Q: What does PBE0 give for HgICl in #26?
A: The DFT-PBE0 energy gap Eg is 2.93 eV.

Q: What does PBE0 give for La2MgZrO6 in #14?
A: The DFT-PBE0 energy gap Eg is 5.87 eV.

Q: What does PBE0 give for Cs2SrCl4 in #122?
A: The DFT-PBE0 energy gap Eg is 6.86 eV.

Task: estimate the PBE0 result for CuZn(CN)3 in Ima2.
Answer: DFT-PBE0 energy gap Eg 5.87 eV

Task: estimate the PBE0 result for KInGe2O6 in #15.
Answer: DFT-PBE0 energy gap Eg 5.10 eV

Q: What does PBE0 give for BaSiN2 in #64?
A: The DFT-PBE0 energy gap Eg is 4.84 eV.
Measurements on BaSiN2 (Cmce) find a band gap of 4.1 eV (powder, diffuse reflectance).